Calculated properties

Calculations on a Sn dopant on a Mn site in MnAlO3 in P-1 (on 1 of 6 sublattice sites) with AM05 (remark: doubtful) yield a calculated widest band gap in the vicinity of the Fermi level of 0.537 eV.

Calculations on a W dopant on a Mo site (site 4 of 4) in ordered MoSe0.25Te1.75 in P3m1 (on 1 of 12 sublattice sites) with HSE06@PBE yield a calculated widest band gap in the vicinity of the Fermi level of 0.936 eV and a calculated HOMO-LUMO energy gap ΔEHL of 0.936 eV.

With r2SCAN+D4, we obtain for ordered In0.4Al0.6N in R-3m a calculated widest band gap in the vicinity of the Fermi level of 2.643 eV and a calculated HOMO-LUMO energy gap ΔEHL of 2.643 eV.

Experimentally, Mg0.5Zn0.5O (alloy) has a band gap of 4.5 eV (film). Calculations on the neutral O vacancy (site 2 of 2) in ordered Mg0.5Zn0.5O in Cmmm (32-atom supercell) with PBE yield a calculated widest band gap in the vicinity of the Fermi level of 2.089 eV and a calculated HOMO-LUMO energy gap ΔEHL of 2.089 eV.

With PBEsol, we obtain for a Mo dopant on a vanadium site in KVH3 in Pm-3m (on 1 of 8 sublattice sites) a calculated widest band gap in the vicinity of the Fermi level of 0.997 eV and a calculated HOMO-LUMO energy gap ΔEHL of 0.000 eV.

With BLYP, we obtain for yttrium(III) fluoride in Pnma a calculated widest band gap in the vicinity of the Fermi level of 7.578 eV and a calculated HOMO-LUMO energy gap ΔEHL of 7.578 eV.

When W0.5Mo0.5Se2 (monolayer, P63/mmc) is measured, the optical gap is 1.57 eV (monolayer, 300 K, photoluminescence). Calculations on a neutral W-on-Se antisite defect (next to 3 W) in ordered W0.5Mo0.5Se2 in P-6m2 (24-atom supercell) with rev-vdW-DF2 yield a calculated widest band gap in the vicinity of the Fermi level of 0.450 eV and a calculated HOMO-LUMO energy gap ΔEHL of 0.000 eV.

With SCAN, we obtain for Ge5Si9 in R3m a calculated widest band gap in the vicinity of the Fermi level of 0.761 eV and a calculated HOMO-LUMO energy gap ΔEHL of 0.761 eV.

With LDA, we obtain for InAl5N6 in Cm a calculated widest band gap in the vicinity of the Fermi level of 2.690 eV and a calculated HOMO-LUMO energy gap ΔEHL of 2.690 eV.

Calculations on TiSiC2 in R3m with PBEsol yield a calculated widest band gap in the vicinity of the Fermi level of 1.229 eV and a calculated HOMO-LUMO energy gap ΔEHL of 1.229 eV.

With PBE0@PBE, we obtain for a neutral O interstitial in GaAlPAs in Pmm2 (32-atom cell) a calculated widest band gap in the vicinity of the Fermi level of 2.627 eV and a calculated HOMO-LUMO energy gap ΔEHL of 2.627 eV.

Calculations on an Au dopant on a Mg site in spinel MgRh2O4 (on 1 of 8 sublattice sites) with PBE yield a calculated widest band gap in the vicinity of the Fermi level of 0.522 eV and a calculated HOMO-LUMO energy gap ΔEHL of 0.000 eV.